First-principles data

ordered W0.5Mo0.5S1.25Te0.75 (#156), uniaxial strain ∥ [11-20]: -1.6%
functional: HSE06+D3(BJ)
theoretical smallest direct gap: 1.051 eV

ordered Ba0.5Sr0.5ZrO3 (#160), at a pressure of 5 GPa
functional: HSE06
theoretical smallest direct gap: 4.926 eV

ZnWO4 (P2/c), +1% uniaxial strain along [001]
functional: HSEsol
theoretical smallest direct gap: 4.397 eV

Pb4SnS2Se3 (R-3m)
functional: WC
remark: doubtful: the gap is so narrow that the bands may be crossed or inverted
theoretical smallest direct gap: 0.100 eV

MgBe4SSe4 (R3m), +3% biaxial strain in the (10-10) plane
functional: GW (G₀W₀@r²SCAN)
theoretical smallest direct gap: 3.902 eV

C18H18Cl2N2O2 (#2), -3% (010) biaxial strain, out-of-plane dimension fixed
functional: r²SCAN+rVV10
theoretical smallest direct gap: 2.971 eV

CsInMo2O8 (#164), uniaxial strain ∥ [11-20]: +2.4%
functional: HSE06
theoretical smallest direct gap: 5.786 eV
energy relative to the unstrained cell: 2.056 meV/atom
uniaxial stress, positive in tension: 1.443 GPa

C11H7N (#4), +1.5% (001) biaxial strain
functional: r²SCAN+D3(BJ)
theoretical smallest direct gap: 2.862 eV

INaO2Sr2 (#166)
functional: GW (G₀W₀@r²SCAN)
theoretical smallest direct gap: 3.410 eV

YGaN2 (P3m1), at 3 GPa
functional: HSE06
theoretical smallest direct gap: 2.397 eV

ordered Ga0.375Al0.625P0.875As0.125 (#160)
functional: r2SCAN
theoretical smallest direct gap: 2.162 eV

chalcopyrite cadmium tin phosphide, +1% (100) biaxial strain
functional: B3PW91
theoretical smallest direct gap: 1.440 eV
measured: unstrained CdSnP2 (I-42d): band gap 1.17 eV

hafnium disulfide (#227)
functional: HSE06+D3
theoretical smallest direct gap: 1.334 eV

CsRbH2 (P4/mmm), +2.4% biaxial strain in the (110) plane
functional: PBEsol
theoretical smallest direct gap: 2.658 eV

AlBHgO6Sn (#146)
functional: r²SCANh
theoretical smallest direct gap: 2.819 eV

HfS3Se3SnZr (#8), at the lattice parameters of HfZrTiS3Se3
functional: PBE0
theoretical smallest direct gap: 2.039 eV
median energy of the optical transitions: 5.810 eV

AgB2CuSe4 (#82), +0.5% (001) biaxial strain
functional: r2SCAN
theoretical smallest direct gap: 1.975 eV

B-tantalum pentoxide, uniaxial strain ∥ [100]: -4.5%
functional: PBEsol
theoretical smallest direct gap: 3.474 eV
measured: unstrained Ta2O5 (Amm2): band gap 4.0 eV (powder, diffuse reflectance)

CaMn2Te4Tl2 (#12)
functional: HSE06
theoretical smallest direct gap: 2.427 eV
largest spin moment on one atom: 4.404 μB

ordered Al0.8In0.2P0.4Sb0.6 (#44), uniaxial strain ∥ [001]: -0.75%
functional: WC
theoretical smallest direct gap: 0.776 eV

zinc oxide (#160)
functional: vdW-DF-cx
theoretical smallest direct gap: 0.901 eV
measured: ZnO (wurtzite, P63mc): band gap 3.2 eV

W3MoO12 (I4mm), -2% biaxial strain in the (110) plane
functional: evGW0@PBEsol
theoretical smallest direct gap: 1.347 eV

CuNaSe3Zr (#63)
functional: r2SCAN
theoretical smallest direct gap: 0.481 eV
measured: CuNaSe3Zr (Pnma): band gap 1.0 eV (powder, diffuse reflectance)

Ba2HfOS3 (#71), +1% (001) biaxial strain
functional: SCAN0
theoretical smallest direct gap: 3.549 eV